DFT results

tetragonal FePdAl2 in P4/mmm, #123 by r2SCAN-L → density of states within about 0.2 eV of the Fermi level 0.239 states/eV per atom, mean Fermi velocity 5.591 10⁵ m/s
rhombohedral Ca2Ni6SiC in R-3m, #166 by r²SCAN → density of states within about 0.2 eV of the Fermi level 0.459 states/eV per atom
monoclinic ordered WSe0.5Te1.5 in Pm, #6 by r2SCAN+D3(BJ) → density of states within about 0.2 eV of the Fermi level 0.167 states/eV per atom
trigonal CaMn2Sb2 in P-3m1, #164, +1% biaxial strain in the (0001) plane by GGA-PBEsol (remark: not the ground state) → density of states within about 0.2 eV of the Fermi level 1.121 states/eV per atom, spin polarisation near the Fermi level -40.57 %, largest spin moment on one atom 2.985 μB, energy relative to the unstrained cell 1.019 meV/atom, mean in-plane stress, positive in tension 0.653 GPa; vs experiment: unstrained CaMn2Sb2 (P-3m1): ordered moment 3.46 μB (for Mn, neutron diffraction)